DFT results

B2 RuGa (Pm-3m) by PET-OMAD-S (machine-learned potential) → formation enthalpy -0.31 eV atom⁻¹ [expt.: formation enthalpy -70.8 kJ/mol (powder, high-temperature direct synthesis calorimetry)]
ZnCu<sub>3</sub>O<sub>4</sub> (P4mm) by DFT-LDA → formation enthalpy -0.73 eV atom⁻¹
TaAl (P4/mmm) by DFT (PBE) (remark: doubtful: it includes the strain energy of another functional's geometry) → formation enthalpy -0.22 eV atom⁻¹ [expt.: TaAl (phase not stated): formation enthalpy -19.2 kcal/mol (298 K)]
Ba<sub>2</sub>ScNbO<sub>6</sub> (P4/mmm) by SevenNet-0 (machine-learned potential) → formation enthalpy -3.07 eV atom⁻¹